With PBE, we obtain for high-temperature clinoenstatite (magnesium metasilicate) ([001] axis strained uniaxially by -2%) a volume of 11.1 Å³/atom. In the lab, unstrained MgSiO3 (Pbca) shows a volume of 10.39 Å³/atom (diffraction).

With PBE, we obtain for L12 PdCu3 a formation energy of -0.10 eV/atom.

Calculations on W3CP2 (R32) with PBE yield a formation energy of -0.14 eV/atom.

With PET-OMat-S (machine-learned potential), we obtain for MnGeO4 (Cmmm) (biaxial ε_∥ = -1%, (001) plane) a volume of 9.6 Å³/atom.

With PBE, we obtain for a freestanding sheet of In2SeS (both in-plane lattice constants changed by +2%) (remark: doubtful) an ionization energy of 6.14 eV.

Calculations on ZrSiC2 (P3m1) (P3m1 order with 38% unlike pairs) with PBE yield a formation energy of -0.05 eV/atom.

With PBE, we obtain for HfZrTi2Mo2N6 (Pm) (biaxial ε_∥ = +2%, (001) plane) a density of states within about 0.4 eV of the Fermi level of 0.371 states/eV per atom, an energy relative to the unstrained cell of 10.85 meV/atom and a mean in-plane stress, positive in tension of 8.161 GPa.

Calculations on SnSi5 (I-4m2) with SCAN yield a theoretical smallest direct gap of 0.517 eV.

With PBE, we obtain for Na5LiF6 (C2/m) ([100] axis strained uniaxially by -1.5%) a lattice constant a of 16.66 Å, a lattice constant b of 3.268 Å, a lattice constant c of 5.654 Å, a density of 2.694 g/cm³, a mean distance to the nearest neighbour of 2.249 Å and a shortest distance from F to its first shell of neighbours of 2.166 Å.

With PBE+U, we obtain for GdLa3Cu5As8 (Amm2) a theoretical gap between filled and empty bands at the mesh's k-points, which can be wider than the band gap (0 if under 0.1 eV) of 0.00 eV.

Calculations on CuInBr2I2 (P2/m) with PBE+D3(BJ) yield a volume of 29.8 Å³/atom.

With PBEsol, we obtain for LiMgN (Pnma) (-1.5% biaxial strain in the (100) plane) a volume of 10.1 Å³/atom.